First-principles data

| compound | symmetry | system | experiment | functional | remark | result |
|---|---|---|---|---|---|---|
| VZrCN | P4/nmm | - | - | HSE06 | - | computed electronic band gap 0.0 eV |
| cadmium stannate (Cd2SnO4) | Pbam, #55 | - | - | PBEsol | - | formation enthalpy -1.4 eV per atom |
| Ga4Se3S | P63mc, #186 | (0001)-plane biaxial strain: -2.4% | unstrained Ga4Se3S (alloy, P-6m2): highest zone-centre phonon = 324.9 cm⁻¹ (300 K, Raman scattering) | HSE06+D3(BJ) | without LO-TO splitting | highest phonon wavenumber at q = 0 (without LO–TO splitting) 360 cm-1 |
| velikite (Cu2HgSnS4) | - | +1% uniaxial deformation along [110] | unstrained Cu2HgSnS4 (I-42m): band gap = 0.9 eV (powder, diffuse reflectance) | HSE06 | - | computed electronic band gap 0.7 eV |
| NaLiNb2S4 | P-3m1, #164 | - | - | LDA (VWN) | - | computed electronic band gap 0.5 eV |
| Bi3AsSe6 | R3m | - | - | r²SCAN-L | - | average electron effective mass 0.21 m_0 |
| K2HfF4BrCl | Cm, #8 | - | - | PET-MAD-S 1.6 (machine-learned potential) | - | average volume per atom 21 Å^3/atom |
| NiCu3In2 | P-3m1 | +2.4% biaxial strain in the (10-10) plane, other dimensions held | - | LDA (VWN) | - | mean density of states in a window of roughly ±0.2 eV centred on EF 0.312 states/eV per atom |
| ZrIn3 | I4/mmm | -1.2% biaxial strain in the (001) plane | - | PET-MAD-S 1.6 (machine-learned potential) | - | average volume per atom 22 Å^3/atom |
| HfZrRu2Sb2 | P-4m2, #115 | +1.2% uniaxial deformation along [110] | - | HSEsol | - | computed electronic band gap 0.0 eV |
| Sc6SnSiO2 | Fm-3m | - | - | WC | - | formation enthalpy -1.6 eV per atom |
| AcCuTeO6 | P312, #149 | - | - | r²SCAN | doubtful | mh* (harmonic average over directions) 4.978 m_0 |